Computed values

spinel ZnIn2O4, V_In^×, pure-element reservoirs, 28-atom supercell; PBE; formation enthalpy: 7.66 eV
YCI, sheet; PBE; near-Fermi-level density of states (DOS, window half-width ≈ 0.4 eV): 0.264 states/eV per atom
YVO4 in I41/amd; LDA+U; average volume per atom: 12.7 Å³ per atom [experimental value: volume = 13.28 Å³/atom (diffraction)]
Pb3SSeTe in I4mm; r2SCAN; theoretical energy band gap: 0.51 eV
AgGaTe2 in I-42d, Al substituting for Ga, 1 in 8; MACE-MPA-0 (machine-learned potential); ΔE_sub: -0.30 eV
(010)-oriented Ga4PAs3 surface in Cm, film 4.0 angstroms in thickness; MS2; E_vac − E_CBM: 3.65 eV
Ti2NbCN2 in Immm, Mo_Ti, 10% Mo doping; PBEsol; near-Fermi-level density of states (DOS, window half-width ≈ 0.4 eV): 0.370 states/eV per atom
AgBP2S6 in C2, sheet, 3L; r2SCAN+rVV10; ionization potential (IP): 5.89 eV
TaNbN2 in Amm2; PBE (remark: without LO-TO splitting); ω_max(Γ): 576 cm⁻¹
(11-20)-oriented InGaMgO4 surface in R3m, film 6.7 angstroms in thickness; PBEsol; theoretical energy band gap: 1.84 eV
GaAl4As3Sb2 in R3m; PBEsol; C44: 29.35 GPa
W5S6Se4 in Cm, sheet, number of layers: 1; PBE+D3(BJ); directionally averaged hole effective mass (harmonic mean): 0.443 m_0
(10-10)-oriented AlN surface, film 10.8 angstroms in thickness; PBEsol; surface energy per unit area: 2.31 J m⁻²
graphite (C) in P63/mmc, sheet, 4L; LDA; cleaving energy: 0.14 J m⁻²
In2AlGaSe2Te2, sheet; PW91 (remark: doubtful); ionization potential (IP): 5.05 eV
Heusler TiFe2Sn, Al_Sn, 25% Al doping; PBEsol; near-Fermi-level density of states (DOS, window half-width ≈ 0.4 eV): 0.462 states/eV per atom
GaAlAs2 in Pmn21, (100) surface, 4.0 Å film; HSE06@PBE; theoretical energy band gap: 2.47 eV
(010)-oriented GeSiO4 surface in P21212, film 9.4 angstroms in thickness; HSE06@PBE; theoretical energy band gap: 4.99 eV
SiC in P3m1; Tersoff (force field); average volume per atom: 10.5 Å³ per atom [experimental value: SiC (R3m): volume = 10.33 Å³/atom (diffraction)]
(001)-oriented TiSe surface in Pnma, film 9.4 angstroms in thickness; r2SCAN; near-Fermi-level density of states (DOS, window half-width ≈ 0.2 eV): 0.756 states/eV per atom
tetradymite-type Sb2SeTe2 in R-3m, sheet, 3L; LDA; ionization potential (IP): 4.74 eV
(010)-oriented orthorhombic PtSi surface, film 7.2 angstroms in thickness; r2SCAN; near-Fermi-level density of states (DOS, window half-width ≈ 0.4 eV): 0.372 states/eV per atom
Mg3ZnO4 in R-3m, F substituting for O (next to 3 Mg and 3 Zn), 1 in 16; PBE; theoretical largest spacing between adjacent energy levels near the Fermi level: 2.696 eV; theoretical electronic gap between occupied and empty levels: 0.000 eV
InScGaN3 in Cm; MACE-MPA-0 (machine-learned potential); G_VRH: 50.84 GPa; VRH-averaged elastic modulus E: 133.4 GPa; maximum zone-centre phonon frequency ω_max of the modelled cell: 614.9 cm⁻¹; Poisson's ratio (Voigt–Reuss–Hill average): 0.312; aggregate compressional wave velocity V_P: 5.907 km/s; shear sound speed (polycrystalline): 3.085 km/s
Fe2AsI in P-6m2, (11-20) surface, 7.5 Å film; PBE; near-Fermi-level density of states (DOS, window half-width ≈ 0.2 eV): 0.973 states/eV per atom; degree of spin polarisation around E_F: -38.19 %; maximum local spin moment: 2.440 μB
TiSn3Se8 in P-3m1, neutral Sn vacancy (site 2 of 2), 36-atom cell, from the pure elements; PBE+D3(BJ); formation enthalpy: 3.02 eV
(10-10)-oriented alpha-quartz SiO2 surface, film 10.0 angstroms in thickness; LDA; ionization potential (IP): 8.01 eV [experimental value: SiO2 (amorphous): ionisation energy = 9.4 eV]
(001)-oriented fcc Co surface, film 12.1 angstroms in thickness; PBEsol; mean NN distance: 2.424 Å; height difference between the highest and lowest nuclei in the film: 10.29 Å; min. internuclear distance: 2.405 Å
FeCrSi2 in P21; PBE (remark: doubtful: it includes the strain energy of another functional's geometry); formation energy from the elements: -0.33 eV per atom
MgB2TiO6 in R-3, Bi_Ti, 1-in-4 replacement; PBEsol; ΔE_sub: 6.88 eV
Pb4TeSe3, sheet; PBE; formation energy from the elements: -0.43 eV per atom
Na3NO3 in I4cm, F_O (2-fold site), 8.33% F doping; PBE0@PBE; theoretical largest spacing between adjacent energy levels near the Fermi level: 2.803 eV; theoretical electronic gap between occupied and empty levels: 2.803 eV; net magnetic moment of the simulation cell (spin only): 1 μB; maximum local spin moment: 0.265 μB